r²SCAN+SOC run on Al₂NbW₅ in Cmmm, No. 65 finished: near-Fermi-level density of states (DOS, window half-width ≈ 0.4 eV) = 0.650 states/eV per atom
HSE06 hybrid DFT run on Ag₂GeS₃ in Cc, No. 9 finished: calculated energy gap = 1.58 eV [experimental value: Ag2GeS3 (Cmc21): optical gap = 2.04 eV (extrapolated as for an indirect gap, at an unstated temperature, by diffuse reflectance, on a polycrystalline sample)]
MS-PBEl run on Ag₂HgSiSTe₃ in Cm, No. 8 finished: me* = 0.12 m₀
r2SCAN meta-GGA run on CdTiN₂ in P3m1, No. 156 finished: calculated min. direct gap = 0.977 eV